With MACE-MPA-0 (machine-learned potential), we obtain for monoclinic Mg$_{4}$ZnHgO$_{6}$ (C2/m) (remark: doubtful: the cell and its end members may not have kept one structure) a Mg$_{5}$HgO$_{6}$–Zn$_{5}$HgO$_{6}$ mixing energy (C2/m endmembers as reference) of 0.437 meV per atom.
With HISS, we obtain for tetragonal YSbO$_{4}$ (I4$_{1}$/a) a conduction-band effective mass of 0.45 mₑ.
With r2SCAN meta-GGA, we obtain for orthorhombic Ba$_{4}$SSe$_{3}$ (Cmmm) ((100) in-plane biaxial strain of +2.4%) a minimum optical phonon frequency ω$_{min}$ at the Γ point (imaginary modes negative) of 54.88 cm^-1, an average ε$_{∞}$ of 4.603 and a directionally averaged long-wavelength refractive index of 2.146.
Calculations on Fe3Si (I4/mmm) with DFT-LDA yield a N(E) within ~0.4 eV of E$_{F}$ of 1.038 states/eV per atom, a spin polarisation near the Fermi level of 26.78 % and a largest atomic spin magnetic moment of 2.330 μ_B. In experiments on Fe3Si (DO3 ordered, Fm-3m), the ordered moment is 1.35 μB (for Fe, polarized neutron diffraction).
With SevenNet-0+D3(BJ) (machine-learned potential), we obtain for HfZrS4 (P2/m) (-2% uniaxial strain along [010]) (remark: without LO-TO splitting) a highest-frequency Γ mode without LO–TO splitting of 340 cm^-1.
Calculations on Zn4HfSn3O12 (P-1) with GGA-PBEsol yield a Hill-averaged shear modulus G$_{H}$ of 83.37 GPa, an E$_{Hill}$ of 217.7 GPa, a highest zone-center phonon frequency of the computed cell of 713.1 cm^-1, a ν (Hill average) of 0.305, a longitudinal sound velocity v$_{l}$ (polycrystalline) of 6.338 km s⁻¹ and a transverse sound velocity v$_{t}$ of the polycrystalline aggregate of 3.354 km s⁻¹.
Calculations on YCu3Sb2 (P-3m1) with GGA-PBEsol yield a minimum optical phonon frequency ω$_{min}$ at the Γ point (imaginary modes negative) of 59.99 cm^-1.
With HSE06 hybrid DFT, we obtain for rhombohedral Cu$_{3}$Pt (R$\bar{3}$m) (using the Cu$_{3}$Ni cell parameters) a N(E) within ~0.2 eV of E$_{F}$ of 0.285 states/eV per atom and a mean Fermi velocity ⟨v$_{F}$⟩ of 9.814 10⁵ m/s.
Calculations on orthorhombic MgHg$_{4}$STe$_{4}$ (Imm2) (-3% strain along the [001] axis, no transverse cell relaxation) with r2SCAN meta-GGA yield an E$_{strain}$ of 4.601 meV per atom and a longitudinal stress in uniaxial tension (+) or compression (−) of -1.509 GPa.
Calculations on RbK4CuO2S (P4/mmm) with MS-B86bl yield a calculated direct gap E$_{g}$,dir of 1.679 eV.
Calculations on monoclinic zinc molybdenum oxide (P2$_{1}$/c) with r²SCAN+D3(BJ) (remark: doubtful: the cell may not be fully relaxed) yield an average ε$_{∞}$ of 2.313.
With PBE0+SOC, we obtain for Ba2AgAuO4 (C2/m) (+1.12% shear strain between [100] and [001]) a calculated direct gap E$_{g}$,dir of 3.012 eV, an E$_{strain}$ of 0.230 meV per atom and a tangential stress of 0.369 GPa.
Calculations on tetragonal Ag$_{5}$Cu$_{3}$ (P4/mmm) (+1.5% strain along the [110] axis, no transverse cell relaxation) with DFT-LDA yield a calculated energy gap of 0.00 eV.
With r2SCAN meta-GGA, we obtain for rhombohedral CsBrF$_{2}$ (R$\bar{3}$m) (remark: without LO-TO splitting) a highest-frequency Γ mode without LO–TO splitting of 449 cm^-1.
With DD-r²SCANH, we obtain for tetragonal MgGa$_{2}$Te$_{4}$ (P$\bar{4}$2m) a calculated direct gap E$_{g}$,dir of 1.680 eV.
Calculations on orthorhombic ZnNi$_{2}$V$_{2}$O$_{8}$ (Cmce) with HSE06 hybrid DFT (remark: doubtful: two programs disagree under PBEsol) yield a calculated energy gap of 3.88 eV.